At the PET-MAD-S 1.6 (machine-learned potential) level, B4 In4 N12 Sc1 Y3 (P3m1) shows a volume of 12.5 Å³/atom. At the r2SCAN meta-GGA level, Al3 B1 In2 N6 (Cm) shows an electron effective mass of 0.27 m_e. According to GGA-PBEsol, delta-NbN has a mean Fermi speed of 9.004 10⁵ m/s, a G_Hill of 136.9 GPa, a Hill Young's modulus EH of 361.7 GPa, an elastic stiffness coefficient c11 of 716.2 GPa, an elastic stiffness coefficient c12 of 146.4 GPa and an elastic stiffness coefficient c44 of 79.75 GPa. Experimentally, it has a shear modulus of 165 GPa (Voigt average of elastic constants measured by neutron scattering), a Young's modulus of 400 GPa (sound velocity), a C11 of 608 GPa (295 K, neutron scattering), a C12 of 134 GPa (295 K, neutron scattering) and a C44 of 117 GPa (295 K, neutron scattering). At the GGA-PBEsol level, ordered Mg0.25Cd0.5Zn0.25Te (I-4) shows a hole conductivity effective mass (directional harmonic mean) of 0.209 m_e. At the rev-vdW-DF2 level, As1 Cl1 Ni2 (P4mm) (on the lattice of Cu2AsCl) shows a theoretical band gap of 0.00 eV. At the r2SCAN meta-GGA level, Al2 As2 In1 P1 (I-4m2) (at 1 GPa) shows a theoretical minimum direct energy gap of 1.742 eV. At the GGA-PBEsol level, Nb1 O6 Sr2 Ti1 (P4/mmm) (+1.6% uniaxial strain along [001], other dimensions held) shows a mean nearest-neighbor separation of 2.133 Å, a d_min(O–first shell) of 1.980 Å and a longest center-to-vertex distance in the O coordination polyhedron of 2.023 Å. According to GGA-PBEsol, MgAgCu (Imma) (+2% uniaxial strain along [010]) has a cell parameter a of 4.955 Å, a cell length b of 5.566 Å, a unit-cell parameter c of 7.137 Å, a density of 6.605 g/cm3, a mean nearest-neighbor separation of 2.651 Å and a d_min(Ag–first shell) of 2.580 Å. According to DFT-LDA, GeF2 (P212121) has a heat of formation of -2.23 eV atom⁻¹. As measured, it has a formation enthalpy of -157.35 kcal/mol, or -2.2745 eV/atom (298 K). According to GGA-PBE, Mg1 Mn6 Sn6 (P6/mmm) (spins alternating (10-11) planes) has a mean density of states in a window of roughly ±0.4 eV centred on EF of 0.769 states/eV per atom, a largest on-site spin moment of 2.959 μ_B and an E − EFM (FM-initialized reference) of 69.42 meV per Mn atom. Experimentally, Mg1 Mn6 Sn6 (P6/mmm) has an ordered moment of 2.32 μB (powder, for Mn, 2 K, neutron diffraction). According to WC, In1 N2 Y1 (R-3m) has a hole conductivity effective mass (directional harmonic mean) of 0.597 m_e. According to r2SCAN meta-GGA, nitratine (NaNO3) (R-3c) has a volume of 12.2 Å³/atom. As measured, it has a volume of 12.28 Å³/atom (diffraction).